Calculated properties

With DFT (PBE), we obtain for rock-salt LaAs (uniaxial strain ε = +1% along [111]) a volume of 29.8 Å³ per atom. In the lab, unstrained LaAs (Fm-3m) shows a volume of 29.09 Å³/atom (diffraction).
Calculations on AlB5P6 (Amm2) (1.5 GPa) with r²SCAN+rVV10 yield a calculated band gap of 0.00 eV.
Calculations on the manganese phosphide Mn2P (P-62m) (ferromagnetic) with DFT (PBEsol) yield a density of states within about 0.2 eV of the Fermi level of 0.905 states/eV per atom, a spin polarisation near the Fermi level of 52.35 % and a largest spin moment on one atom of 2.636 μB. When Mn2P (hexagonal, P-62m) is measured, the ordered moment is 0.02 μB (for Mn, 4.2 K, Mn I site).
With PBE+D3(BJ), we obtain for HfPtSe4 (P2/m) (+1.5% uniaxial strain along [001]) an energy relative to the unstrained cell of 0.994 meV/atom and a uniaxial stress, positive in tension of 1.030 GPa.
With r²SCAN+rVV10, we obtain for the hafnium zirconium tin sulfide Hf2Zr2SnS10 (P-3m1) (biaxially strained by +0.75% in the (0001) plane) a hole mass (harmonic mean over directions) of 0.692 m_e.
With LDA+U, we obtain for the magnesium copper oxide Mg3CuO4 (Pm-3m) a density of states within about 0.2 eV of the Fermi level of 0.165 states/eV per atom.
With PET-OMAD-S (machine-learned potential), we obtain for the hafnium tantalum niobium nitride HfTaNb4N6 (Pm) (uniaxial strain ε = -3.6% along [010]) an energy relative to the unstrained cell of 18.27 meV/atom and a uniaxial stress, positive in tension of -16.06 GPa.
With PET-OMat-S (machine-learned potential), we obtain for HfTi3Si8 (Amm2) (-2% biaxial strain in the (100) plane) a volume of 14.5 Å³ per atom.
Calculations on BaHfInSi2 (Cmmm) with DFT (PBEsol) (remark: doubtful: it includes the strain energy of another functional's geometry) yield a formation energy of -0.34 eV per atom.
With r2SCAN meta-GGA, we obtain for Sn2Ge3Si7 (P3m1) a lattice constant a of 3.994 Å, a lattice constant c of 19.92 Å, a density of 3.933 g/cm³ and a mean distance to the nearest neighbour of 2.417 Å.
Calculations on CdCoTi2O6 (Pmc21) with PBE+U yield a volume of 10.8 Å³ per atom.
With MACE-MPA-0 (machine-learned potential), we obtain for KLuAlTaO6 (P4mm) a lowest optical phonon at the zone centre (negative if imaginary) of -78.57 cm⁻¹.
Calculations on TaRuRhCo intermetallic (Pmmm) (uniaxial strain ε = +1.5% along [010]) with DFT (PBE) yield a calculated band gap of 0.00 eV.
With DFT (PBEsol), we obtain for WMo intermetallic (Cmme) a longest distance from W to its first shell of neighbours of 2.736 Å.
With DFT (PBE), we obtain for the zinc tin oxide ZnSnO3 (C2/m) (uniaxial strain ε = +3% along [001]) a longest distance from O to its first shell of neighbours of 2.229 Å and a mean transverse strain of -0.871 %.
With SevenNet-l3i5 (machine-learned potential), we obtain for Li4Ti2SiGeO10 (P-4m2) a formation energy of -2.52 eV per atom.
With DFT-LDA, we obtain for HfZrTaN3 (P3m1) a volume of 11.0 Å³ per atom.
With MACE-MPA-0 (machine-learned potential), we obtain for GeSc2Se4 (I-4m2) (remark: without LO-TO splitting) a highest zone-center phonon frequency of 216 cm⁻¹.
Calculations on Sn2Si4C5Ge (P3m1) (biaxially strained by +2.4% in the (10-10) plane) with r2SCAN meta-GGA yield a density of states within about 0.4 eV of the Fermi level of 0.120 states/eV per atom, an energy relative to the unstrained cell of 16.99 meV/atom and a mean in-plane stress, positive in tension of 8.004 GPa.
Calculations on InBN2 (P3m1) with MACE-MPA-0 (machine-learned potential) yield a lowest optical phonon at the zone centre (negative if imaginary) of 205.2 cm⁻¹.
With r2SCAN meta-GGA, we obtain for full-Heusler AlTaFe2 a calculated smallest direct gap of 0.750 eV.
With r²SCAN+rVV10, we obtain for Hf2Ti5N7 (C2/m) (C2/m order with 52% unlike pairs) (remark: doubtful: it includes the strain energy of another functional's geometry) a formation energy of -2.03 eV per atom.
Calculations on Pt3NiGe2Si2 (Pm) (biaxially strained by -1.5% in the (001) plane) with PET-OMat-S (machine-learned potential) yield a volume of 15.1 Å³ per atom.
Calculations on a 2D sheet of ZnSiS3 (at the lattice parameters of CdSiS3) with HSE06 hybrid DFT (remark: doubtful: this k-mesh is coarse for a metal) yield a work function of 5.31 eV.